First-principles data

RPBE gives Li4 O10 Si2 Ti1 Zr1 (No. 99) (-1.2% biaxial strain in the (001) plane) a hole mass (harmonic mean over directions) of 1.652 m_e.
DFT (LDA) predicts that In1 Se1 (No. 186) (remark: doubtful: it includes the strain energy of another functional's geometry) has a formation energy of -0.26 eV/atom. Experiment gives In1 Se1 (phase not stated) a formation enthalpy of -28 kcal/mol (298 K).
DFT (LDA) gives Al1 Ga3 In2 N6 (No. 8) (+1.5% biaxial strain in the (001) plane) a hole mass (harmonic mean over directions) of 0.348 m_e.
DFT-PBEsol predicts that Ga1 N3 Sc1 Y1 (No. 44) has a mean electron effective mass of 0.34 m_e.
PBE+D3(BJ) predicts that Mo1 Se4 Ta1 (No. 164) (-0.75% biaxial strain in the (0001) plane) has a strain normal to the (0001) plane of 0.209 %.
DFT (r2SCAN) predicts that Al3 W1 (No. 139) has a density of states within about 0.2 eV of the Fermi level of 0.596 states/eV per atom and a mean Fermi velocity of 4.340 10⁵ m/s.
PET-MAD-S 1.6 (machine-learned potential) gives ReO3-type ScF$_{3}$ (remark: without LO-TO splitting) a highest zone-center phonon frequency of 462 cm-1. When it is measured, the highest zone-centre phonon is 520 cm⁻¹ (powder, infrared absorption band).
DFT-PBE gives Mn (No. 229) a bulk modulus of 272 GPa. Experimentally, Mn (I-43m) has a bulk modulus of 118 GPa (293 K).